1. Be₄TeSe₃ (space group Amm2, orthorhombic): r2SCAN+D3(BJ) calculated smallest direct gap 3.055 eV
2. Rb3WO3F3 (space group R3), +4.5% shear strain between [1-100] and [11-20]: HSE06 calculated smallest direct gap 6.160 eV
3. wurtzite BN, under uniaxial strain of -4.5% in the [11-20] direction, other dimensions fixed: DD-r2SCANH calculated smallest direct gap 10.45 eV [observed: BN (hexagonal (h-BN), P63/mmc): smallest direct gap 6.45 eV (film, doped, 300 K, photocurrent excitation spectroscopy)]
4. MgF₂ (space group Pa-3, cubic), 4 GPa: WC calculated smallest direct gap 7.232 eV [observed: MgF2 (P42/mnm) at ambient pressure: band gap 12.0 eV]
5. pyrite-type MgSe2 (space group Pa-3): HSE06 calculated smallest direct gap 2.891 eV
6. Sr3W2O9 (space group R-3m): PBEsol+D3(BJ) calculated smallest direct gap 2.640 eV
7. RbNbO3 (space group R3m), on the lattice of KNbO3: HSE06 calculated smallest direct gap 4.160 eV
8. Sr₄CaS₅ (space group I4/mmm, tetragonal): evGW@r2SCAN calculated smallest direct gap 4.524 eV
9. InGaMgO₄ (space group Imma, orthorhombic): optB88-vdW+U calculated smallest direct gap 2.205 eV
10. marcasite FeS2 (space group Pnnm), at 8 GPa: B1WC calculated smallest direct gap 2.815 eV
11. Lu3ScS8 (space group P1), on the lattice of YLu3S8: rev-vdW-DF2 calculated smallest direct gap 1.881 eV
12. Ba2Ca2As2O (space group I4/mmm): DD-r2SCANH calculated smallest direct gap 1.488 eV
13. Cs₄Sn₃PbSb₄ (space group P3m1, trigonal), under biaxial strain of -2.4% in the (10-10) plane, other dimensions fixed: evGW@r2SCAN calculated smallest direct gap 0.390 eV
14. Mg₂Cd₂STe₃ (space group Cm, monoclinic), 0.5 GPa: PBEsol calculated smallest direct gap 1.218 eV
15. LiSc₂TaO₆ (space group R3, rhombohedral), biaxially strained by +1.5% in the (0001) plane: GW (G0W0@PBEsol) calculated smallest direct gap 6.258 eV
16. CdIn₂S₄ (space group I-42m, tetragonal): DD-RSH-CAM calculated smallest direct gap 2.843 eV [observed: CdIn2S4 (spinel, Fd-3m): smallest direct gap 2.62 eV (300 K, allowed transition, optical)]
17. trigonal silver fulminate (AgNCO) (space group R-3, rhombohedral), 8 GPa: HSE06 calculated smallest direct gap 4.382 eV
18. Cu₂AlGaS₄ (space group I-4, tetragonal): LDA calculated smallest direct gap 1.151 eV
19. Li₂O (space group P4₂/mnm, tetragonal), under biaxial strain of -3.6% in the (110) plane, other dimensions fixed: PBE0 calculated smallest direct gap 5.787 eV
20. CsKSe (space group P4₂/mmc, tetragonal): HSE06 calculated smallest direct gap 2.615 eV
21. Sr₂SbSnP (space group P2₁/m, monoclinic), keeping the Sr₂SbSnAs lattice: HISS calculated smallest direct gap 1.296 eV
22. Mo2SSeTe2 (space group R3m): revPBE0 calculated smallest direct gap 2.115 eV
23. SrSn₄Se₅ (space group Immm, orthorhombic), uniaxial [010] strain of -1%: mTASK calculated smallest direct gap 0.807 eV
24. AsSb3Se4Te2 (space group R3m): HSE06 calculated smallest direct gap 0.598 eV, hole mass (harmonic mean over directions) 0.267 m_e